DFT results

| Compound | Symmetry | Case | experiment | Functional | Remark | Result |
|---|---|---|---|---|---|---|
| Ru₂Co₃Ni | Pm, monoclinic | - | - | PET-OMat-S (machine-learned potential) | - | ΔE_f 0.11 eV atom⁻¹ |
| SrPdNiAl₅ | Imm2, orthorhombic | - | - | GGA-PBEsol | - | elastic Debye temperature θ_D 424.5 K |
| rhombohedral chromic chloride | - | - | a = 6 Å (FeCl3 type); CrCl3 (hexagonal): density = 2.87 g/cm³ (298 K) | r2SCAN+rVV10 | - | unit-cell parameter a 5.952 Å; length of lattice vector c 17.16 Å; theoretical density 2.996 g/cm3; average nearest-neighbor distance 2.343 Å |
| Co3CuPtNi3 | Fmmm | - | - | EAM (force field) | without LO-TO splitting | top zone-centre optical mode 304 cm^-1 |
| BiOF (bismuthyl fluoride) | R-3m, rhombohedral | under 3 GPa | BiOF (P4/nmm) at ambient pressure: volume = 14.66 Å³/atom (diffraction) | GGA-PBEsol | - | volume per atom 14.8 A^3/atom |
| SrCaMg2Ag4 | Pmm2 | +1.2% biaxial strain in the (010) plane | - | GGA-PBEsol | - | volume per atom 23.8 A^3/atom |
| CsBrF₂ | R-3m, rhombohedral | - | - | SevenNet-l3i5 (machine-learned potential) | doubtful: it relaxed to a cell whose proportions differ from the given one's by over 8% | volume per atom 31.8 A^3/atom |
| NbZrSe₂Te₂ | C2/m, monoclinic | - | - | rVV10 | - | theoretical bandgap energy 0.00 eV |